crystal & space group & measured & functional & result \\
\hline
PtTi3Se6 & R-3 & - & r2SCAN & principal component of the electric field gradient at the selenium site 16.0 ×10²¹ V/m²; EFG asymmetry parameter η at the Se site 0.02 \\
spinel ZnIn2O4 & Fd-3m & - & r2SCAN & principal component of the electric field gradient at the zinc site 0.00 ×10²¹ V/m²; principal component of the electric field gradient at the indium site -1.07 ×10²¹ V/m²; EFG asymmetry parameter η at the In site 0.00; size of the In NMR quadrupolar coupling CQ 19.9 MHz; highest pure quadrupole resonance frequency of indium 3.32 MHz; principal component of the electric field gradient at the oxygen site 3.53 ×10²¹ V/m² \\
LaRuSiN & P4/nmm, No. 129 & - & r2SCAN & principal component of the electric field gradient at the lanthanum site -19.6 ×10²¹ V/m²; EFG asymmetry parameter η at the La site 0.00; size of the La NMR quadrupolar coupling CQ 97.4 MHz; highest pure quadrupole resonance frequency of lanthanum 20.9 MHz; principal component of the electric field gradient at the ruthenium site 12.2 ×10²¹ V/m²; EFG asymmetry parameter η at the Ru site 0.00 \\
Ag2CuPSe4 & I-4 & - & r2SCAN & principal component of the electric field gradient at the selenium site 43.3 ×10²¹ V/m²; EFG asymmetry parameter η at the Se site 0.06 \\
Ag6PbCl8 & R-3, No. 148 & - & r2SCAN & principal component of the electric field gradient at the silver site -6.22 ×10²¹ V/m²; EFG asymmetry parameter η at the Ag site 0.59; principal component of the electric field gradient at the lead site 5.72 ×10²¹ V/m²; EFG asymmetry parameter η at the Pb site 0.00 \\
SrCoNiSi2 & I-4m2, No. 119 & - & r2SCAN & principal component of the electric field gradient at the strontium site -3.30 ×10²¹ V/m²; EFG asymmetry parameter η at the Sr site 0.00; size of the Sr NMR quadrupolar coupling CQ 24.3 MHz; highest pure quadrupole resonance frequency of strontium 4.06 MHz; principal component of the electric field gradient at the cobalt site -3.31 ×10²¹ V/m²; EFG asymmetry parameter η at the Co site 0.00 \\
FrK4I5 & Immm & - & r2SCAN+rVV10 & principal component of the electric field gradient at the francium site 11.5 ×10²¹ V/m²; EFG asymmetry parameter η at the Fr site 0.62 \\
Ti4Mo2Al3C3 & C2/c & - & r2SCAN & principal component of the electric field gradient at the molybdenum site 2.00 ×10²¹ V/m²; EFG asymmetry parameter η at the Mo site 0.39; size of the Mo NMR quadrupolar coupling CQ 1.06 MHz; highest pure quadrupole resonance frequency of molybdenum 0.310 MHz \\
Rb2ZnBiH & P2_1/m, No. 11 & - & r2SCAN+rVV10 & principal component of the electric field gradient at the zinc site 14.7 ×10²¹ V/m²; EFG asymmetry parameter η at the Zn site 0.16; size of the Zn NMR quadrupolar coupling CQ 43.3 MHz; highest pure quadrupole resonance frequency of zinc 12.9 MHz; principal component of the electric field gradient at the bismuth site 28.3 ×10²¹ V/m²; EFG asymmetry parameter η at the Bi site 0.51 \\
Sr2Rh4ZnGa3 & P-4m2 & - & r2SCAN & principal component of the electric field gradient at the strontium site -0.83 ×10²¹ V/m²; EFG asymmetry parameter η at the Sr site 0.07; size of the Sr NMR quadrupolar coupling CQ 6.15 MHz; highest pure quadrupole resonance frequency of strontium 1.02 MHz; principal component of the electric field gradient at the zinc site 1.17 ×10²¹ V/m²; EFG asymmetry parameter η at the Zn site 0.00 \\
Bi2Ga4O9 & Pbam & field gradient asymmetry 0.059 (for Bi, at 77 K, by ²⁰⁹Bi nuclear quadrupole resonance, on a powder), quadrupole coupling 608.3 MHz (for Bi, for ²⁰⁹Bi, at 77 K, by nuclear quadrupole resonance, on a powder) & r2SCAN & principal component of the electric field gradient at the bismuth site -54.1 ×10²¹ V/m²; EFG asymmetry parameter η at the Bi site 0.06; size of the Bi NMR quadrupolar coupling CQ 552 MHz; highest pure quadrupole resonance frequency of bismuth 91.9 MHz \\
CaPd5Ge2 & Immm, No. 71 & - & r2SCAN & principal component of the electric field gradient at the calcium site 1.17 ×10²¹ V/m²; EFG asymmetry parameter η at the Ca site 0.81; size of the Ca NMR quadrupolar coupling CQ 1.15 MHz; highest pure quadrupole resonance frequency of calcium 0.229 MHz; principal component of the electric field gradient at the germanium site 8.77 ×10²¹ V/m²; EFG asymmetry parameter η at the Ge site 0.11 \\